First-principles data

Calculations on a sheet of ZnH2O2 with LDA yield a mean in-plane Young's modulus of the sheet of 49.45 N/m. With mBJ, we obtain for monoclinic gold lithium telluride AuLiTe$_4$ (space group P2/c, No. 13) a hole mass (harmonic mean over directions) of 0.467 m_e. Calculations on hexagonal WO$_3$ (space group P6/mmm, No. 191) with PBE yield a formation energy of -2.11 eV per atom. In the lab, WO3 (yellow, P21/c) shows a formation enthalpy of -840 kJ/mol (298 K). Calculations on Y6ScAlN8 (space group C2/m) (-1% biaxial strain in the (001) plane) with PBEsol yield a lattice constant a of 21.62 Å, a lattice constant b of 3.307 Å, a lattice constant c of 5.851 Å, a density of 5.723 g/cm³, a mean distance to the nearest neighbour of 2.319 Å and a shortest distance from N to its first shell of neighbours of 2.202 Å. With MACE-MPA-0 (machine-learned potential), we obtain for KNa2AuO2 (space group Imm2) a formation energy of -0.89 eV per atom. Calculations on tetragonal MnLaPS (space group P4/nmm, No. 129) with r2SCAN+rVV10 yield a density of states within about 0.2 eV of the Fermi level of 0.346 states/eV per atom, a spin polarisation near the Fermi level of -1.63 % and a largest spin moment on one atom of 1.952 μB. With PBEsol, we obtain for orthorhombic Ta$_2$Mo$_2$Co$_{11}$Ni intermetallic (space group Amm2, No. 38) a longest distance from Ta to its first shell of neighbours of 2.556 Å. Calculations on rhombohedral chromium selenide Cr$_2$Se$_3$ (space group R$\bar{3}$, No. 148) with PBEsol yield a lattice constant a of 6.135 Å, a lattice constant c of 16.93 Å, a density of 6.154 g/cm³, a mean distance to the nearest neighbour of 2.484 Å, a shortest distance from Se to its first shell of neighbours of 2.483 Å and a longest distance from Se to its first shell of neighbours of 2.503 Å. Experiment gives it a = 6.25, c = 17.28 Å (diffraction). Experiment gives Cr2Se3 (M (monoclinic, I2/m), C2/m) a density of 5.8 g/cm³. With PBEsol, we obtain for Ti3AlC2 (space group P63/mmc) a lattice constant a of 3.051 Å, a lattice constant c of 18.51 Å, a density of 4.331 g/cm³, a mean distance to the nearest neighbour of 2.216 Å, a shortest distance from C to its first shell of neighbours of 2.060 Å and a longest distance from C to its first shell of neighbours of 2.178 Å. Experiment gives it a = 3.079, c = 18.589 Å (polycrystal, Rietveld refinement) and a density of 4.2 g/cm³ (312 MAX phase). With PBE, we obtain for tetragonal hafnium tungsten titanium oxide HfWTi$_2$O$_8$ (space group P$\bar{4}$m2, No. 115) (+3% biaxial strain in the (110) plane, other dimensions held) (remark: doubtful) a density of states within about 0.4 eV of the Fermi level of 0.450 states/eV per atom and a spin polarisation near the Fermi level of 55.43 %. Calculations on trigonal aluminum gallium phosphide Al$_5$GaP$_6$ (space group P31m, No. 157) (-1.6% biaxial strain in the (0001) plane) with r2SCAN+D3(BJ)-ATM yield a volume of 19.8 Å³ per atom. With revPBE, we obtain for a sheet of zirconium tin selenide ZrSnSe$_4$ (-1.5% biaxial strain in its plane) an energy relative to the unstrained cell of 4.302 meV/atom and a mean in-plane stress, positive in tension of -1.093 N/m.